First-principles data

When Ti2CoCu (P4/mmm) (+2% uniaxial strain along [100]) is calculated with EAM (force field), the cell volume per atom is 14.5 A^3/atom.
We ran GGA-PBE on Ga₂B₃N₃As₂ (Cm, No. 8) and found that its enthalpy of formation is -0.11 eV/atom.
When Ba₃ZrTi₂O₉ (barium zirconium titanium oxide) (Pmm2, No. 25) (uniaxial strain ∥ [001]: +2%, transverse dimensions constant) is calculated with r²SCAN (remark: doubtful), the mh* (harmonic average over directions) is 1.400 m_0.
We ran PET-OMat-S (machine-learned potential) on the Ni-Cu-Al compound NiCu₃Al (R3m, No. 160) and found that its enthalpy of formation is -0.01 eV/atom.
When AuSi₂N₃ (Cmc2₁, No. 36) ((100)-plane biaxial strain: -1.2%) is calculated with GGA-PBEsol, the effective mass of electrons is 1.47 m_0.
When SnBaO₂Se (P4/mmm, No. 123) is calculated with GGA-PBE (remark: doubtful), the density of states N(E) averaged over approximately EF ± 0.2 eV is 0.149 states/eV per atom.
When Hg₃SeTe₂ (C222₁, No. 20) is calculated with HSE06 (remark: doubtful: it includes the strain energy of another functional's geometry), the energy difference ΔE with respect to the I4̄m2 ordered configuration is -2.567 meV atom⁻¹.
We ran GGA-PBEsol on ZrMoN₂ (zirconium molybdenum nitride) (P6̄m2, No. 187) ((0001)-plane biaxial strain: -0.75%) and found that its a is 2.914 Å, its lattice parameter c is 5.835 Å, its density is 8.325 g cm⁻³, its mean distance to the closest neighbouring atom is 2.183 Å, its minimum first-shell distance around Mo is 2.137 Å and its largest Mo–ligand distance in the first coordination shell is 2.137 Å.
We ran LDA on Ge3SSeTe (P3m1) (-1.5% biaxial strain in the (11-20) plane) and found that its cell volume per atom is 21.5 A^3/atom.
We ran PBE+D3(BJ) on ordered In₀.₃₇₅Ga₀.₅Al₀.₁₂₅Se (P3m1, No. 156) (uniaxially strained by +2% along [11̄00]) and found that its cell volume per atom is 26.5 A^3/atom.
When Ti₂N₂O (Cmc2₁, No. 36) ((100)-plane biaxial strain: -3%) is calculated with rSCAN, the calculated lowest direct band-gap energy E_dir is 2.516 eV.
When the Ag-In-Sn compound Ag₉InSn₂ (P6̄m2, No. 187) (+2.4% biaxial strain in (112̄0), no Poisson relaxation) is calculated with PET-OMat-S (machine-learned potential), the E_strained − E_unstrained is 9.982 meV atom⁻¹ and the average in-plane stress (tensile positive) is 3.143 GPa.
We ran optB88-vdW on tetragonal PdBi₂ (uniaxially strained by -3.6% along [110]) and found that its cell volume per atom is 25.2 A^3/atom. In the lab, unstrained PdBi2 (I4/mmm) shows a volume of 24.46 Å³/atom (diffraction).
When Sr₂HfSnO₆ (strontium hafnium tin oxide) (C2/m, No. 12) is calculated with mBJ (remark: doubtful), the mh* (harmonic average over directions) is 2.323 m_0.
We ran PBE+D3(BJ) on In3GaSe4 (P3m1) (+2% biaxial strain in the (0001) plane) and found that its cell volume per atom is 29.0 A^3/atom.
We ran LDA on Nb₅P₆ (niobium phosphide) (P6₃/mcm, No. 193) and found that its density is 6.058 g cm⁻³, its mean distance to the closest neighbouring atom is 2.475 Å, its a is 5.985 Å, its lattice parameter c is 11.49 Å and its average distance from the P site to its 5 nearest neighbors is 2.493 Å.